We ran r²SCAN on orthorhombic MnPdGe (No. 62) (remark: the magnetic order is undecided) and found that its largest local moment is 3.95 Bohr magnetons, its magnetisation μ0M is 0.00 T, its abs(P(EF)) is 0.0 % and its min(E_non-FM) − EFM is -3 meV per magnetic atom. Experimentally, MnPdGe (P-62m) has a saturation moment per atom of 1.167 μB (powder, 6 K, saturation magnetization).
When orthorhombic NbVO4 (No. 33) is calculated with r²SCAN+rVV10, the largest local moment is 1.43 Bohr magnetons, the magnetisation μ0M is 0.36 T and the min(E_non-FM) − EFM is 10.2 meV per magnetic atom.
We ran r²SCAN on EuNiIr (Imma) and found that its largest local moment is 6.73 Bohr magnetons, its magnetisation μ0M is 1.45 T and its abs(P(EF)) is 78 %.
We ran r²SCAN on MnBr3 (R-3c) and found that its largest local moment is 3.94 Bohr magnetons, its magnetisation μ0M is 0.44 T, its abs(P(EF)) is 100 % and its min(E_non-FM) − EFM is 20 meV per magnetic atom.
We ran r²SCAN+rVV10 on hexagonal Mn2CrTe3 (No. 193) and found that its largest local moment is 4.38 Bohr magnetons, its magnetisation μ0M is 0.33 T, its abs(P(EF)) is 100 % and its min(E_non-FM) − EFM is -77 meV per magnetic atom.
When tetragonal VReBr6 (No. 84) is calculated with r²SCAN+U+rVV10, the largest local moment is 2.37 Bohr magnetons, the magnetisation μ0M is 0.00 T and the min(E_non-FM) − EFM is -193 meV per magnetic atom.
When tetragonal Co2PdInSe4 (No. 111) is calculated with r²SCAN, the largest local moment is 2.18 Bohr magnetons, the magnetisation μ0M is 0.00 T, the abs(P(EF)) is 0.0 % and the min(E_non-FM) − EFM is -91 meV per magnetic atom.
When cubic KMnCrF6 (No. 216) is calculated with GGA-PBE, the largest local moment is 4.12 Bohr magnetons and the magnetisation μ0M is 0.00 T.
We ran GGA-PBE on monoclinic NaMnCr2O6 (No. 15) and found that its largest local moment is 3.56 Bohr magnetons, its magnetisation μ0M is 0.76 T, its abs(P(EF)) is 100 % and its min(E_non-FM) − EFM is 1 meV per magnetic atom.
When monoclinic BaGd2F8 (No. 12) is calculated with r²SCAN (remark: the magnetic order is undecided), the largest local moment is 6.87 Bohr magnetons, the magnetisation μ0M is 0.00 T and the min(E_non-FM) − EFM is 0.0 meV per magnetic atom.
When NiMnF6 (R-3) is calculated with r²SCAN+U+rVV10, the largest local moment is 2.55 Bohr magnetons, the magnetisation μ0M is 0.66 T and the min(E_non-FM) − EFM is 3 meV per magnetic atom. Experimentally, it has a saturation moment per atom of 0.569 μB (LiSbF6 type, 4.2 K, magnetization vs 1/H).
We ran r²SCAN on tetragonal LaEuO2Se (No. 107) and found that its largest local moment is 6.08 Bohr magnetons, its magnetisation μ0M is 0.70 T, its abs(P(EF)) is 97 % and its min(E_non-FM) − EFM is 4 meV per magnetic atom.
When tetragonal Mn2O(SO4) (No. 141) is calculated with r²SCAN+U+rVV10, the largest local moment is 4.13 Bohr magnetons, the magnetisation μ0M is 0.00 T and the min(E_non-FM) − EFM is -67 meV per magnetic atom.
We ran GGA-PBE on cubic LiMnCoGe (No. 216) and found that its largest local moment is 2.99 Bohr magnetons, its magnetisation μ0M is 0.74 T, its abs(P(EF)) is 100 % and its min(E_non-FM) − EFM is 115 meV per magnetic atom.
We ran r²SCAN+rVV10 on monoclinic ScMoCl6 (No. 10) and found that its largest local moment is 1.68 Bohr magnetons and its magnetisation μ0M is 0.00 T.
When LiMnPO4 (P21/c) is calculated with r²SCAN+U, the largest local moment is 4.11 Bohr magnetons, the magnetisation μ0M is 0.00 T and the min(E_non-FM) − EFM is -5 meV per magnetic atom. Experiment gives LiMnPO4 (olivine, Pnma) an ordered moment of 5.2 μB (for Mn, neutron diffraction).
We ran r²SCAN+U on tetragonal K2CrBr4F (No. 123) and found that its largest local moment is 2.53 Bohr magnetons, its magnetisation μ0M is 0.00 T and its min(E_non-FM) − EFM is -12 meV per magnetic atom.
When Cs2AgTcBr6 (Fm-3m) is calculated with r²SCAN, the largest local moment is 1.52 Bohr magnetons and the magnetisation μ0M is 0.07 T.
When rhombohedral Mg2FeOsO6 (No. 146) is calculated with r²SCAN, the largest local moment is 3.81 Bohr magnetons, the magnetisation μ0M is 0.22 T and the min(E_non-FM) − EFM is 4 meV per magnetic atom.
When K2MnI6 (P21/c) is calculated with r²SCAN+rVV10, the largest local moment is 3.62 Bohr magnetons, the magnetisation μ0M is 0.10 T and the min(E_non-FM) − EFM is 3.6 meV per magnetic atom.
We ran r²SCAN+U on trigonal KCrF3 (No. 152) and found that its largest local moment is 3.11 Bohr magnetons, its magnetisation μ0M is 0.64 T and its min(E_non-FM) − EFM is 12 meV per magnetic atom. Experimentally, KCrF3 (monoclinic perovskite (I112/m), C2/m) has an ordered moment of 3.34 μB (for Cr, 10 K, neutron powder diffraction).
We ran r²SCAN+U on CaYMn2O6 (P21/m) and found that its largest local moment is 3.15 Bohr magnetons, its magnetisation μ0M is 0.75 T, its abs(P(EF)) is 100 % and its min(E_non-FM) − EFM is 41 meV per magnetic atom.
We ran r²SCAN+rVV10 on Gd3NCl6 (P-1) (remark: the magnetic order is undecided) and found that its largest local moment is 6.86 Bohr magnetons, its magnetisation μ0M is 0.00 T and its min(E_non-FM) − EFM is -3 meV per magnetic atom.
We ran r²SCAN on rhombohedral La3MnP3Se (No. 160) and found that its largest local moment is 4.18 Bohr magnetons, its magnetisation μ0M is 0.00 T and its min(E_non-FM) − EFM is -65 meV per magnetic atom.